Simulation summary

theta-Al<sub>2</sub>O<sub>3</sub> [C2/m], (110) face, slab thickness = 11.4 Å; DFT (PBE); calculated smallest valence-to-conduction band gap at the same k-point: 3.339 eV [measured: bulk Al2O3 (sapphire, R-3c): band gap 9.25 eV]
high-temperature clinoenstatite (MgSiO3) [C2/c], (001) surface, 4.9 Å film; DFT (r2SCAN); calculated smallest valence-to-conduction band gap at the same k-point: 4.098 eV [measured: bulk MgSiO3 (enstatite, Pbca): band gap 8.8 eV (300 K, normal-incidence specular reflectance)]
Ba<sub>3</sub>In<sub>2</sub>O<sub>6</sub> [I4/mmm], (101) face, slab thickness = 12.3 Å; DFT (PBE); calculated smallest valence-to-conduction band gap at the same k-point: 1.286 eV
BiSbTe<sub>3</sub> [R3m], 2D slab, number of layers: 2; hybrid DFT (HSE06); calculated smallest valence-to-conduction band gap at the same k-point: 0.731 eV
MoSe<sub>4</sub>W [C2/m], 2D slab, 1-layer-thick film; HSE06@PBE; calculated smallest valence-to-conduction band gap at the same k-point: 2.074 eV [measured: bulk MoSe4W (alloy, P63/mmc): smallest direct gap 1.6 eV (80 K, reflectance)]
α-GeSe, 2D slab, number of layers: 2; HSE03; calculated smallest valence-to-conduction band gap at the same k-point: 1.321 eV [measured: GeSe (Pnma): smallest direct gap 1.52 eV (nanostructure, 4 layers, diffuse reflectance)]
BaO<sub>2</sub>Sr [P4/mmm], (110) face, slab thickness = 8.2 Å; PBE+D4; calculated smallest valence-to-conduction band gap at the same k-point: 1.841 eV
BiAsO4 [I41/a], (001) surface, 8.9 Å film; HSE06@PBE; calculated smallest valence-to-conduction band gap at the same k-point: 4.026 eV